{"formula": "ordered In0.8Al0.2P", "sg": "#160", "xc": "GFN1-xTB (tight binding)", "V/N [A^3/atom]": 25.4}
{"formula": "Ge2Se3", "sg": "#148", "xc": "LDA", "V/N [A^3/atom]": 22.0}
{"formula": "Ba2Nb2O7", "sg": "C2/m", "xc": "r²SCAN", "V/N [A^3/atom]": 20.4}
{"formula": "ordered BaS0.5Se0.5", "sg": "#123", "xc": "OFR2", "V/N [A^3/atom]": 33.5}
{"formula": "TaRu5", "sg": "#38", "xc": "HSE", "V/N [A^3/atom]": 14.0}
{"formula": "Rb2KPdCl5F", "sg": "#8", "xc": "PET-MAD-S 1.6 (machine-learned potential)", "V/N [A^3/atom]": 27.3}
{"formula": "Ca10CuAg", "sg": "#139", "case": "(110)-plane biaxial strain: +2.4%", "xc": "r2SCAN+rVV10", "V/N [A^3/atom]": 37.0}
{"formula": "ordered AlAs0.75Sb0.25", "sg": "#25", "case": "at 1.5 gigapascals", "xc": "PET-OMAD-S+D3(BJ) (machine-learned potential)", "V/N [A^3/atom]": 23.1}
{"formula": "CuInTe2", "sg": "I-42d", "xc": "GGA-PBEsol", "V/N [A^3/atom]": 29.6, "measured": "volume 29.33 Å³/atom (diffraction)"}
{"formula": "Y2PS", "sg": "#12", "xc": "PET-OMAD-S (machine-learned potential)", "V/N [A^3/atom]": 21.2}
{"formula": "YAgAs", "sg": "P-6m2", "xc": "LDA", "V/N [A^3/atom]": 20.2}
{"formula": "NaCdIrH6", "sg": "#216", "case": "at 7.5 gigapascals", "xc": "HSE", "V/N [A^3/atom]": 8.5}
{"formula": "ordered K0.5Rb0.5GaF3", "sg": "#1", "xc": "PET-MAD-S 1.6 (machine-learned potential)", "V/N [A^3/atom]": 18.2}
{"formula": "W2CuPd3", "sg": "#25", "xc": "HSE", "V/N [A^3/atom]": 14.4}
{"formula": "KTaSe2", "sg": "#187", "xc": "PET-OMat-S+D3(BJ) (machine-learned potential)", "V/N [A^3/atom]": 22.0}
{"formula": "AlB2-type titanium diboride", "sg": "#191", "xc": "HSE", "V/N [A^3/atom]": 8.4, "measured": "volume 8.55 Å³/atom (diffraction)"}